Calculations on Y3C2Br (space group P-3m1) (-1.5% (0001) biaxial strain) with DFT (LDA) (remark: without LO-TO splitting) yield a highest Γ-point phonon frequency of 560 1/cm.

When PtS2 (P-3m1) is measured, the highest zone-centre phonon is 343 cm⁻¹ (film, Raman). With GFN1-xTB (tight binding), we obtain for PtS2 (space group P-3m1) (remark: without LO-TO splitting) a highest Γ-point phonon frequency of 258 1/cm.

Calculations on Sb2STe2 (space group R3m) (+1% biaxial strain in the (0001) plane, other dimensions held) with PBE+D3(BJ) (remark: without LO-TO splitting) yield a highest Γ-point phonon frequency of 205 1/cm.

With DFT-PBEsol, we obtain for KCuH3 (space group I4/mcm) (uniaxial strain ε = +1.2% along [110]) (remark: doubtful: the cells may differ in a second way, such as a distortion that only some of them made, so their differences needn't come from the stated change; without LO-TO splitting) a highest Γ-point phonon frequency of 1508 1/cm.

With DFT-PBE, we obtain for PbFe2SnO6 (space group R3) (remark: without LO-TO splitting) a highest Γ-point phonon frequency of 586 1/cm.

With PET-OMAD-S (machine-learned potential), we obtain for Li2PbNP (space group P4/mmm) (remark: without LO-TO splitting) a highest Γ-point phonon frequency of 574 1/cm.

With SevenNet-0 (machine-learned potential), we obtain for Zr2MoN3 (space group P-3m1) (remark: without LO-TO splitting) a highest Γ-point phonon frequency of 479 1/cm.

Measurements on SiC (3-layer polytype, F-43m) find a highest zone-centre phonon of 795 cm⁻¹ (Raman). With optB88-vdW, we obtain for 2H-SiC (space group P63mc) (remark: without LO-TO splitting) a highest Γ-point phonon frequency of 816 1/cm.

With MACE-MPA-0 (machine-learned potential), we obtain for TiSiN2O (space group Cm) (remark: without LO-TO splitting) a highest Γ-point phonon frequency of 915 1/cm.

When unstrained BeO (bromellite, P63mc) is measured, the highest zone-centre phonon is 1097 cm⁻¹ (Raman). With DFT-PBE, we obtain for zinc blende BeO (+0.8% (111) biaxial strain) (remark: without LO-TO splitting) a highest Γ-point phonon frequency of 691 1/cm.

With GFN1-xTB (tight binding), we obtain for ordered InP0.5As0.25Sb0.25 (space group P-42m) (remark: without LO-TO splitting) a highest Γ-point phonon frequency of 322 1/cm.

With DFT (r2SCAN), we obtain for TiAl (space group P-6m2) (remark: without LO-TO splitting) a highest Γ-point phonon frequency of 353 1/cm.

Calculations on MgZnSe2 (space group P3m1) (+1.5% uniaxial strain along [0001]) with DFT-PBEsol (remark: without LO-TO splitting) yield a highest Γ-point phonon frequency of 288 1/cm.

With PET-OMAD-S (machine-learned potential), we obtain for a two-dimensional structure of ordered W0.5Mo0.5SSe (+1.6% in-plane biaxial strain) (remark: without LO-TO splitting) a highest Γ-point phonon frequency of 422 1/cm.

Calculations on Ag2CuSn (space group Pm) with MACE-MPA-0 (machine-learned potential) (remark: without LO-TO splitting) yield a highest Γ-point phonon frequency of 152 1/cm.

In experiments on ZrGeO4 (I41/a), the highest zone-centre phonon is 802 cm⁻¹ (powder, Raman spectroscopy). Calculations on ZrGeO4 (space group P-4m2) with rigid-ion Morse (force field) (remark: without LO-TO splitting) yield a highest Γ-point phonon frequency of 1000 1/cm.